First-principles data

PBE0 run on wurtzite beryllium oxide in P63mc, hexagonal finished: computed band gap = 10.1 eV; vs experiment: band gap = 10.6 eV (wurtzite)
RPBE run on CaHfH6 in C2/m, monoclinic finished: volume = 8 Å³/atom
MACE-MPA-0 (machine-learned potential) run on Sr2BiNbO6 in P4/mmm, tetragonal (remark: without LO-TO splitting) finished: top optical phonon = 746 cm-1
optB86b-vdW run on Sr2LaTaAs4 in C2/m finished: density of states within about 0.2 eV of the Fermi level = 0.208 states/eV per atom
DFT (PBE) run on 211 MAX phase Nb2AlC, -1% biaxial strain in the (11-20) plane finished: lattice constant a = 3.099 Å, lattice constant c = 13.79 Å, density = 6.454 g/cm³, mean distance to the nearest neighbour = 2.341 Å, shortest distance from Al to its first shell of neighbours = 2.851 Å, longest distance from Al to its first shell of neighbours = 3.139 Å; vs experiment: unstrained Nb2AlC (P63/mmc): a = 3.106 Å (powder, X-ray diffraction), density = 6.5 g/cm³
DFT (r2SCAN) run on white tin (tin), +1% biaxial strain in the (001) plane finished: computed band gap = 0.0 eV; vs experiment: unstrained Sn (I41/amd): band gap = 0 eV (a metal, no gap)
DFT (r2SCAN) run on Sb2S2Te in I4/mmm, tetragonal finished: volume = 26 Å³/atom
DFT (PBEsol) run on wurtzite zinc sulfide finished: elastic constant C33 = 139.1 GPa, elastic constant C44 = 28.71 GPa, Poisson's ratio (Hill average) = 0.304, longitudinal speed of sound in a polycrystal = 5.298 km/s, transverse speed of sound in a polycrystal = 2.811 km/s, elastic Debye temperature = 346.1 K; vs experiment: C33 = 140 GPa (single crystal, ultrasonic), C44 = 28 GPa (single crystal, ultrasonic), Poisson's ratio = 0.31 (single crystal); ZnS (F-43m): longitudinal speed of sound = 5.398 km/s (295 K, Voigt-Reuss-Hill average of measured elastic constants); ZnS (sphalerite, F-43m): transverse speed of sound = 2.56 km/s (mean value for mineral); ZnS (zincblende, F-43m): Debye temperature = 315 K
DFT (PBE) run on RuNbN2 in P4/mmm, tetragonal, at 3 GPa finished: density of states within about 0.2 eV of the Fermi level = 0.524 states/eV per atom, mean Fermi velocity = 4.042 10⁵ m/s
DFT (PBEsol) run on tantalum disulfide, 2D sheet finished: mean distance to the nearest neighbour = 2.460 Å, height between the outermost atoms = 3.070 Å, lattice constant a = 3.329 Å, mean distance from the S site to its 3 nearest neighbours = 2.460 Å
DFT (PBE) run on pre-perovskite lead titanate, -2% uniaxial strain along [001] finished: volume = 15 Å³/atom; vs experiment: unstrained PbTiO3 (I4/m): volume = 14.65 Å³/atom (293 K, diffraction)
MACE-MPA-0 (machine-learned potential) run on Zn5S4Se in R3m, rhombohedral finished: lowest optical phonon at the zone centre (negative if imaginary) = 42.79 cm⁻¹